Calculated properties

[PBEsol] orthorhombic Cd4SnS5 in Imm2: electron effective mass m* = 0.68 mₑ
[HSE06] Ru7Rh2 in P-31m: ΔHf = 0.09 eV atom⁻¹
[r2SCAN] orthorhombic Pb3HgSeTe3 in Amm2: ΔHf = -0.42 eV atom⁻¹
[PBEsol] H4NiO2Br2 in C2/m: largest local magnetic moment (spin contribution) = 1.471 Bohr magnetons
[r2SCAN] monoclinic Mg2PbSnSe4 in P2/m, constrained to the Mg2PbSnS4 lattice: theoretical energy gap = 0.29 eV
[rev-vdW-DF2] tetragonal Ti5ZnAl4 in P4/mmm: DOS within ~0.2 eV of EF = 0.951 states/eV per atom
[TM] TiCu4 in I4/m: ΔHf = -0.07 eV atom⁻¹; vs experimental value: TiCu4 (Pnma): formation enthalpy -27.65 kJ/mol (calorimetry)
[PBEsol] rhombohedral In7N2P5 in R3m: cell volume per atom = 22.4 Å³ per atom